C6H10N2S2 (C2/c): calculated and measured properties

Volume
- lab: 10.29 Å³/atom (293 K, diffraction)
- calculated, r²SCAN+rVV10: 9.64 Å³/atom